Ge$_{2}$PbC$_{3}$ (#156), [0001] axis strained uniaxially by -2.25% / GGA-PBEsol / volume per atom 14.1 Å³ per atom
chalcopyrite copper gallium diselenide (#122), external pressure of 3 GPa / PBEsol+U / volume per atom 20.7 Å³ per atom [observed: CuGaSe2 (I-42d) at ambient pressure: volume 21.76 Å³/atom (293 K, diffraction)]
WMo3Te8 (Pm) / PBE+D3(BJ) / a 6.312 Å / lattice constant b 3.465 Å / unit-cell parameter c 13.29 Å / D$_{calc}$ 8.549 g cm⁻³ / average nearest-neighbor distance ⟨d$_{NN}$⟩ 2.727 Å / conventional unit cell angle β 94.36 deg
SnSiO$_{4}$ (#65), -1.5% (001) biaxial strain, out-of-plane dimension fixed / rigid-ion Morse (force field) / lowest zone-centre optic mode frequency (negative when imaginary) -204.3 1/cm
RuIr$_{3}$O$_{8}$ (#12), under +3% shear between [001] and [100] / LDA / calculated VBM–CBM gap 0.00 eV
BaPb (Cmcm) / GGA-PBEsol / volume per atom 40.2 Å³ per atom
VBC (#187), +1.2% (11$\bar{2}$0) biaxial strain / LDA / near-Fermi-level density of states (DOS, window half-width ≈ 0.2 eV) 0.627 states/eV per atom / avg. Fermi velocity v$_{F}$ 4.207 10⁵ m/s / energy difference ΔE with respect to the unstrained lattice 2.147 meV/atom / ⟨σ$_{∥}$⟩ (tension positive) 5.081 GPa
MoSSe (#164) / SCAN (remark: doubtful: it includes the strain energy of another functional's geometry) / formation energy -0.80 eV per atom
Al$_{3}$P$_{2}$As (#44), [001] axis strained uniaxially by -1% / GGA-PBEsol / energy difference ΔE with respect to the unstrained lattice 0.528 meV/atom / tension-positive uniaxial stress -0.763 GPa
beta-silicon carbide / MEAM (force field) / G$_{VRH}$ 131.2 GPa / isotropic Young's modulus in the Voigt–Reuss–Hill (VRH) scheme 330.8 GPa / structural energy difference relative to the P63mc form -5.94 meV/atom / Poisson's ratio from the Hill-averaged bulk and shear moduli 0.261 / hardness (Vickers, empirical estimate) 19.81 GPa / speed of sound (longitudinal, polycrystalline) 11.23 km/s [observed: shear modulus 168 GPa (β, single crystal, unrelaxed, resolved on {111}<110> slip system, from measured elastic constants), Young's modulus 400 GPa (β, ceramic), Poisson's ratio 0.17 (3C, 298 K, isotropic aggregate average from single-crystal elastic constants), Vickers hardness 2500 kgf/mm², or 24.52 GPa (β, pressureless-sintered dense commercial ceramic), longitudinal speed of sound 11.2 km/s (cubic)]
WZ indium arsenide / mBJ / calculated VBM–CBM gap 0.42 eV [observed: InAs (wurtzite, P63mc): band gap 0.48 eV (nanostructure, 10 K, polarized photocurrent spectroscopy)]
NaBe$_{2}$Ge$_{2}$ (#129), same cell size and shape as CaBe$_{2}$Ge$_{2}$ / PBE+D3 / near-Fermi-level density of states (DOS, window half-width ≈ 0.2 eV) 0.292 states/eV per atom